* TiLi2Na2S4 in I-42m, no. 121: r2SCAN+rVV10 net moment 0.0 μB/atom
* Mn2MgAs2 in P-3m1, no. 164: r2SCAN+rVV10 density 4.90 g/cm³, energy above competing phases -11 meV/atom, cohesive energy 3.52 eV/atom
* MgK2Cl4 in I4/mmm, no. 139: optB86b-vdW net moment 0.0 μB/atom
* NbScCa2O6 in R3, no. 146: at 0 K, r2SCAN largest clamped Pockels coefficient r 11.96 pm/V, clamped n³r in the best direction 106.3 pm/V, largest clamped n³r over the permittivity along the field 3.69 pm/V
* antimony trisulfide in R-3m, no. 166: r2SCAN meta-GGA energy of formation -0.2 eV/atom; vs measured: Sb2S3 (Pnma): formation enthalpy = -36 kcal/mol (298 K)
* rock salt zirconium monoarsenide: DFT (PBE) volume 20 Å³/atom; vs measured: ZrAs (P63/mmc): volume = 20.16 Å³/atom (diffraction)
* ReO3-type calcium hexafluorozirconate: r2SCAN+rVV10 net moment 0.0 μB/atom
* strontium zinc oxysulfide in P6_3mc, no. 186: r2SCAN meta-GGA energy of formation -2.1 eV/atom
* GeSbCl in P3m1, no. 156: r2SCAN+rVV10 volume 31 Å³/atom
* cubic perovskite cesium cadmium fluoride in Pm-3m, no. 221: r2SCAN meta-GGA calculated least direct gap 5.32 eV
* GaAuS3 in Pmma, no. 51: a calculation of effective masses (r2SCAN on HSE06+D3's structure, without spin-orbit coupling) mean hole mass 0.89 mₑ, density-of-states mass of the electrons 0.43 mₑ, electron mass in the lightest direction 0.26 mₑ, electron mass in the heaviest direction 0.36 mₑ, electrons' distance to the next band at their edge 0.88 eV, density-of-states mass of the holes 1.27 mₑ
* Ba3BO7P in P6_3mc, no. 186: r2SCAN meta-GGA density 4.83 g/cm³, energy above competing phases 29 meV/atom, cohesive energy 6.03 eV/atom; vs measured: density = 4.883 g/cm³ (hexagonal, calculated from X-ray cell)